Volume: calculated and measured

CsGa3(SeO3)2F6 (P63mc). Calculations give 14.45 Å³/atom with r²SCAN+rVV10 and 14.91 Å³/atom with r²SCAN. Measurements give 14.75 Å³/atom (273 K, diffraction).

K2TiCl6 (Fm-3m). Calculations give 23.21 Å³/atom with LDA and 27.99 Å³/atom with SevenNet-l3i5 (machine-learned potential). Experiment gives 26.08 Å³/atom (diffraction).

Li2MnP4O12 (Pnma). Calculations give 11.67 Å³/atom with r²SCAN+U. Experiment gives 11.62 Å³/atom (296 K, diffraction).

Cs2Cu2TiSe4 (P42/mcm). Calculations give 28.32 Å³/atom with CHGNet 0.3.0 (machine-learned potential), 27.48 Å³/atom with PET-MAD-S 1.6 (machine-learned potential), 27.63 Å³/atom with r²SCAN, 26.85 Å³/atom with r²SCAN+rVV10, 26.74 Å³/atom with HSEsol, 28.35 Å³/atom with GGA-PBE and 26.41 Å³/atom with GGA-PBEsol. Measurements give 27.08 Å³/atom (153 K, diffraction).

TbMnSi (Pnma). Calculations give 18.6 Å³/atom with GGA-PBE and 19.23 Å³/atom with r²SCAN. Experiment gives 18.98 Å³/atom (diffraction).

Tl2Ba2CaCu2O8 (I4/mmm). Calculations give 14.79 Å³/atom with r²SCAN, 15.4 Å³/atom with LAK, 15.26 Å³/atom with GGA-PBE, 14.47 Å³/atom with GGA-PBEsol, 14.92 Å³/atom with PBE0, 16.11 Å³/atom with vdW-DF2, 14.93 Å³/atom with HSE06 and 14.58 Å³/atom with r²SCAN+D3. In the lab it is 14.52 Å³/atom (diffraction).

PrGa (Cmcm). Calculations give 26.97 Å³/atom with r²SCAN. In the lab it is 26.45 Å³/atom (diffraction).

C14 Laves phase TiFe2 (P63/mmc). Calculations give 12.67 Å³/atom with PET-OMat-S (machine-learned potential), 12.74 Å³/atom with GGA-PBE, 11.82 Å³/atom with GGA-PBEsol, 13.3 Å³/atom with r²SCAN, 12.52 Å³/atom with SevenNet-l3i5 (machine-learned potential), 11.47 Å³/atom with LDA, 12.9 Å³/atom with MACE-MPA-0 (machine-learned potential) and 13.27 Å³/atom with EAM (force field). In the lab it is 13.00 Å³/atom (diffraction) and 12.89 Å³/atom (diffraction).